Simulation summary

Calculations on the (001) surface of Y6AuAg5 [P2/m] (15.2 Å film) with HSE06 yield a calculated energy band gap of 0.00 eV. Calculations on the (101) Co4LaCaAs4 surface [P4/mmm] (slab thickness = 3.7 Å) with HSE06 yield a calculated energy band gap of 0.00 eV. With HSE06, we obtain for the (001) AuY5Te4 surface [I4/m] (slab thickness = 9.1 Å) a calculated energy band gap of 0.00 eV. Calculations on CaSrCd2 [R3m] with HSE06 yield a calculated energy band gap of 0.00 eV. With PBEsol+DMFT, we obtain for Hf2Ti2Mn3Ir [Pmmm] a calculated energy band gap of 0.00 eV. Calculations on the (110) TlHgYMg surface [F-43m] (slab thickness = 7.6 Å) with HISS+SOC yield a calculated energy band gap of 0.00 eV. Calculations on the (100) SnCu2Au2 surface [P4/mbm] (slab thickness = 10.4 Å) with HSE06 yield a calculated energy band gap of 0.00 eV. Calculations on the (100) TaTi surface [P4/nmm] (slab thickness = 8.2 Å) with HSE06 yield a calculated energy band gap of 0.00 eV. Calculations on the (10-10) RhMg2 surface [P-62m] (slab thickness = 19.4 Å) with HSE06 yield a calculated energy band gap of 0.00 eV. With HSE06, we obtain for the (100) MgBaAsF surface [P4/nmm] (slab thickness = 10.9 Å) a calculated energy band gap of 1.89 eV. Calculations on Al4Ru6SiGe [C2/m] with r2SCAN yield a calculated energy band gap of 0.00 eV. Calculations on the (001) Ir2Si surface [Pnma] (slab thickness = 15.3 Å) with r2SCAN yield a calculated energy band gap of 0.00 eV. With r2SCAN+D3(BJ), we obtain for Al2Ga3InTe6 [Cm] a calculated energy band gap of 1.43 eV. Calculations on PbCdSnSe3 [C2] with LAK yield a calculated energy band gap of 0.34 eV. Calculations on the (100) AlInSb2 surface [P-4m2] (slab thickness = 20.2 Å) with PBEsol yield a calculated energy band gap of 0.55 eV. With HSE06, we obtain for Ga2MgSe4 [P-42m] a calculated energy band gap of 2.25 eV. Measurements on Ga2MgSe4 (defect chalcopyrite-like, tetragonal, I-4) find a band gap of 2.96 eV (powder, 300 K, UV-Vis-NIR diffuse reflectance).